Calculated properties

Formula & Symmetry & Case & Theory & Remark & Ionization energy [eV] & experiment \\
\hline
(010)-oriented Al2 As1 Ga1 P2 surface & Imm2 & d$_{slab}$ = 5.9 Å & PBEsol & - & 5.25 & - \\
In1 S2 Se2 Ta1 & Pm & 2D sheet, N = 3 layers & vdW-DF-cx & doubtful & 5.77 & - \\
(110)-oriented Al1 Sb1 surface & - & d$_{slab}$ = 13.2 Å & LDA & - & 5.00 & ionisation energy 5.22 eV ((110) face) \\
Al1 As3 Ga1 In1 & - & (11$\bar{2}$0)-oriented film, roughly 8 angstroms thick, using the ordered phase's crystallographic axes, outermost arsenic atoms replaced by antimony & r²SCAN+D4 & - & 5.19 & - \\
Cu2O & Pn-3m & (111) surface, 9.8 Å film & LDA & - & 5.27 & ionisation energy 5.78 eV ((111) face, 90 K, 6 eV laser photoemission) \\
(0001)-oriented trigonal Te surface & - & d$_{slab}$ = 5.9 Å & HSEsol & - & 6.01 & Te (P3121): ionisation energy 4.9 eV (photoemission threshold) \\
TaNbO5 & P21/m & (010) surface, 5.7 Å film & PBEsol & - & 6.17 & - \\
BiSi2TaO8 & I-4m2 & (100) surface, 10.3 Å film & HSE06@PBE & - & 7.47 & - \\
(11$\bar{2}$0)-oriented Bi1 Sb1 surface & R3m & d$_{slab}$ = 6.7 Å & PBE & - & 4.45 & - \\
theta-Al2O3 & C2/m & (100) surface, 17.4 Å film & WC & - & 6.96 & - \\
WSe2 & - & sheet & HSE06@PBE & - & 5.17 & - \\
CdHg2ZnS4 & Cm & (010) surface, 4.1 Å film & HSE06@PBE & - & 6.50 & - \\
P2 Se3 & P2$_1$/c & 2D sheet, N = 3 layers & r²SCAN+D3(BJ) & - & 5.48 & - \\
(100)-oriented Ge1 Hf1 O4 surface & Cmmm & d$_{slab}$ = 6.6 Å & PBE & - & 8.05 & - \\
(11$\bar{2}$0)-oriented N1 Na1 Sn1 surface & P6$_3$mc & d$_{slab}$ = 6.6 Å & LDA & - & 3.56 & - \\
(110)-oriented Ga1 P1 surface & - & d$_{slab}$ = 11.5 Å & HSE06@PBE & - & 5.75 & ionisation energy 5.98 eV (single crystal, (110) face, 1x1 surface) \\
(001)-oriented rutile-type ZrO$_2$ surface & - & d$_{slab}$ = 8.1 Å & PBEsol & - & 5.19 & - \\
(110)-oriented elpasolite Rb$_2$NaCoF$_6$ surface & - & d$_{slab}$ = 6.1 Å & PBE & - & 5.60 & - \\
S3 W1 & P4/ncc & 2D sheet, N = 2 layers & SCAN & - & 6.05 & - \\
(11$\bar{2}$0)-oriented Be1 Cd1 Se1 Te1 surface & P3m1 & d$_{slab}$ = 6.2 Å & PBE+D3(BJ) & - & 5.71 & - \\
ZnTe & F-43m & (110) surface, 13.1 Å film & PBE & - & 5.19 & ionisation energy 5.76 eV ((110) face) \\
(110)-oriented O2 S1 Zn3 surface & Cmc2$_1$ & d$_{slab}$ = 15.3 Å & PBEsol & - & 6.39 & - \\
(010)-oriented Ge3 Si2 Sn1 surface & Imm2 & 12.1 Å thick hydrogen-passivated film & PBE & - & 3.93 & - \\
(110)-oriented chalcopyrite CuInS$_2$ surface & - & d$_{slab}$ = 7.8 Å & HSE06 & - & 5.81 & CuInS2 (I-42d): ionisation energy 5.05 eV \\